Fe$_2$MnPt$_3$Ni$_2$ (#47) / GGA-PBEsol (remark: not the ground state) / electronic density of states near the Fermi level (within about 0.2 eV) 0.853 states/eV per atom / spin polarization near the Fermi level -31.65 % / highest spin magnetic moment among all atomic sites 3.122 Bohr magnetons
In$_3$SbP$_2$ (#119), (110) biaxial strain, ε = -1% / GGA-PBE / relative change in the (110) interplanar spacing 1.082 %
Cd$_4$Zn$_2$S$_3$Se$_3$ (#156), applied [11$\bar{2}$0]–[0001] shear of +1.5% / HSE06@PBE / calculated minimum vertical band gap 1.619 eV
TiAl (titanium aluminide) (#166) / EAM (force field) / relative energy E$_{rel}$ (reference: P$\bar{6}$m2 structure) -7.99 meV/atom
AlGa$_3$O$_6$ (#8), (010) biaxial strain, ε = -1% / GGA-PBEsol / average volume per atom 10 Å³/atom
HfSnO$_4$ (#88) / HSE06@PBE / calculated energy band gap 4.5 eV
W$_2$MoGeSi$_5$ (#8) / MACE-MPA-0 (machine-learned potential) / formation energy from the elements -0.3 eV atom⁻¹
Li$_2$TaNbO$_6$ (#148) / GGA-PBEsol / average electron effective mass 0.61 m₀
NaSbO2 (P4mm), +1% biaxial strain in the (110) plane / GGA-PBEsol (remark: doubtful) / orientationally averaged electronic relative permittivity ε$_r$,∞ 6.762 / static refractive index n(0) averaged over directions 2.600
BaMg$_2$Al$_2$ (#8) / GGA-PBEsol / electronic density of states near the Fermi level (within about 0.2 eV) 0.534 states/eV per atom
V$_3$Te$_4$ (#12) / DFT-LDA / average volume per atom 21 Å³/atom; vs experimental value: volume = 22.29 Å³/atom (diffraction)
K$_6$FeSi$_2$O$_8$ (#2) / PBE+U / average volume per atom 18 Å³/atom
WMo2S4TeSe, sheet / MS2 (remark: doubtful) / electron affinity (EA) 3.7 eV
Re$_6$CdGeC$_2$ (#123) / GGA-PBE / formation energy from the elements 0.6 eV atom⁻¹
TiTaGe2Si2 (F222), -0.8% biaxial strain in the (001) plane / DFT-LDA / longest Ta–neighbour distance in the first coordination sphere 2.792 Å / relative change in the (001) interplanar spacing 0.362 %
NdVO$_3$ (#221) / r2SCAN+rVV10 / electronic density of states near the Fermi level (within about 0.2 eV) 1.449 states/eV per atom / spin polarization near the Fermi level 99.67 % / highest spin magnetic moment among all atomic sites 3.083 Bohr magnetons